DFT results

Q: What does MS1 give for monoclinic CmS<sub>2</sub> (P2<sub>1</sub>/m, #11) (+1.6% [001] uniaxial strain, lateral dimensions fixed)?
A: The net magnetic moment is 0.0 μB/atom.

Task: estimate the GGA-PBEsol result for tetragonal BaVMnP<sub>2</sub> (I-4m2, #119) (-0.75% equibiaxial strain in (001)) (remark: doubtful).
Answer: net magnetic moment 0.2 μB/atom

Task: estimate the GGA-PBEsol result for Cr7Ir (P4/mmm) (remark: doubtful).
Answer: net magnetic moment 0.2 μB/atom

Task: estimate the r²SCAN result for tetragonal UPtP<sub>2</sub> (P4/nmm, #129).
Answer: net magnetic moment 0.4 μB/atom

Q: What does rVV10 give for orthorhombic PuGe (Pnma, #62) (+1.5% equibiaxial strain in (100))?
A: The net magnetic moment is 2.9 μB/atom.

Task: estimate the GGA-PBEsol result for BaVCoP2 (I-4m2) (at 3 GPa).
Answer: net magnetic moment 0.1 μB/atom

Q: What does HSE give for LaFeO3 (Imma)?
A: The net magnetic moment is 1.0 μB/atom.
Experimentally, LaFeO3 (orthorhombic perovskite, Pnma) has a saturation moment per atom of 0.0088 μB (single crystal, in a saturating field, weak ferromagnetic moment of canted antiferromagnet).

Q: What does r²SCAN+rVV10 give for monoclinic MnSbS<sub>2</sub>Br (C2/m, #12)?
A: The net magnetic moment is 1.0 μB/atom.

Task: estimate the r²SCAN result for tetragonal TiMoCo<sub>3</sub>Pt<sub>3</sub> (P-4m2, #115) (in the TiMoCo<sub>3</sub>Al<sub>3</sub> lattice).
Answer: net magnetic moment 0.5 μB/atom

Task: estimate the LDA result for MgCo6GaC2 (Fm-3m) (+3% uniaxial strain along [111]).
Answer: net magnetic moment 0.0 μB/atom

Q: What does r²SCAN give for pyrochlore Y<sub>2</sub>Mo<sub>2</sub>O<sub>7</sub> (biaxially strained by +2% in the (001) plane, cell otherwise fixed)?
A: The net magnetic moment is 0.4 μB/atom.

Task: estimate the rev-vdW-DF2 result for TiMn2S6 (C2/m) (at 1 GPa).
Answer: net magnetic moment 0.6 μB/atom

Q: What does HSE give for CrSCl (P3m1)?
A: The net magnetic moment is 1.0 μB/atom.

Task: estimate the LDA result for NbAu2Co (P4/mmm).
Answer: net magnetic moment 0.3 μB/atom

Q: What does GGA-PBEsol give for orthorhombic Fe<sub>4</sub>Pt<sub>3</sub>Mn (Pmmm, #47)?
A: The net magnetic moment is 1.9 μB/atom.

Task: estimate the r²SCAN result for rhombohedral ZnNiO<sub>2</sub> (R3m, #160) (moments aligned ↑↑↓↓).
Answer: net magnetic moment 0.0 μB/atom

Q: What does r²SCAN give for Mn3Co2PtNi2 (Fmm2) (remark: doubtful: it relaxed to a cell whose proportions differ from the given one's by over 8%)?
A: The net magnetic moment is 0.0 μB/atom.

Q: What does GGA-PBEsol give for monoclinic Co<sub>2</sub>Pt<sub>5</sub>Ni<sub>3</sub> (C2/m, #12) (-0.8% equibiaxial strain in (001))?
A: The net magnetic moment is 0.8 μB/atom.

Task: estimate the LDA result for L10 NiPd (P4/mmm).
Answer: net magnetic moment 0.5 μB/atom

Q: What does r²SCAN give for tetragonal TaMoCo<sub>4</sub>Al<sub>2</sub> (P4/mmm, #123)?
A: The net magnetic moment is 0.6 μB/atom.

Q: What does HSE give for Fe3Sn (P63/mmc) (+1% biaxial strain in the (10-10) plane, other dimensions held)?
A: The net magnetic moment is 2.2 μB/atom.
Experimentally, unstrained Fe3Sn (P63/mmc) has a saturation moment per atom of 1.7 μB (single crystal, 2 K, SQUID magnetometry).

Task: estimate the MGGAC result for orthorhombic TaMnIr<sub>2</sub> (Pmmm, #47) (at 2 GPa) (remark: not the ground state; doubtful: the run may have ended in a false, metastable or unconverged electronic or spin state).
Answer: net magnetic moment 0.0 μB/atom

Q: What does rSCAN give for MnCo2Pb (Fm-3m)?
A: The net magnetic moment is 1.4 μB/atom.

Q: What does BEEF-vdW give for monoclinic Co<sub>5</sub>Pt<sub>2</sub> (C2/m, #12)?
A: The net magnetic moment is 1.3 μB/atom.

Task: estimate the LDA (VWN) result for tetragonal MgMnSe<sub>2</sub> (P-4m2, #115).
Answer: net magnetic moment 1.2 μB/atom

Q: What does PBEsol+SOC give for trigonal Cr<sub>2</sub>PdSe<sub>6</sub> (P-31m, #162) (at 2 GPa)?
A: The net magnetic moment is 0.5 μB/atom.

Q: What does r²SCAN+rVV10 give for FePd3Au (Cmcm) (on the lattice of FePd3Cu)?
A: The net magnetic moment is 0.8 μB/atom.

Q: What does GGA-PBEsol give for tetragonal Co<sub>2</sub>PdFe<sub>4</sub> (I4mm, #107) (+0.8% equibiaxial strain in (110))?
A: The net magnetic moment is 2.0 μB/atom.

Task: estimate the HSE result for Ba2EuSb2 (P-3m1).
Answer: net magnetic moment 1.4 μB/atom

Q: What does SOGGA give for hexagonal MnCoGe (P6<sub>3</sub>/mmc, #194) (-2.25% [11-20] uniaxial strain, lateral dimensions fixed)?
A: The net magnetic moment is 0.9 μB/atom.
In experiments on unstrained MnCoGe (Ni2In type, P63/mmc), the saturation moment per atom is 0.92 μB (approximate).

Q: What does r²SCAN give for hexagonal SnNi<sub>5</sub> (P-62m, #189)?
A: The net magnetic moment is 0.3 μB/atom.

Task: estimate the r²SCAN+SOC result for trigonal RbCrTeO<sub>6</sub> (P312, #149) (at 5 GPa).
Answer: net magnetic moment 0.1 μB/atom